DFT results

orthorhombic VTaO$_5$ (Pnma, No. 62); r²SCAN; volume: 16.4 Å³/atom; vs experiment: volume 16.19 Å³/atom (diffraction)
tetragonal CoLaSi (P4/nmm, No. 129), no spin; GGA-PBE; volume: 20.2 Å³/atom
orthorhombic CuNaO$_2$ (Cmcm, No. 63); r²SCAN; volume: 11.4 Å³/atom; vs experiment: CuNaO2 (C2/m): volume 11.45 Å³/atom (diffraction)
hexagonal Al$_2$Ho (P6/mmm, No. 191); r²SCAN; volume: 20.5 Å³/atom
BiTiO3Br (C2/m); optB86b-vdW; volume: 17.1 Å³/atom
BaNiAs (Cmce); GGA-PBEsol; volume: 23.5 Å³/atom
tetragonal CsBrF (I4/mmm, No. 139); r²SCAN; volume: 31.1 Å³/atom
BaSiN2 (Cmce); r²SCAN; volume: 15.2 Å³/atom; vs experiment: volume 15.09 Å³/atom (150 K, diffraction)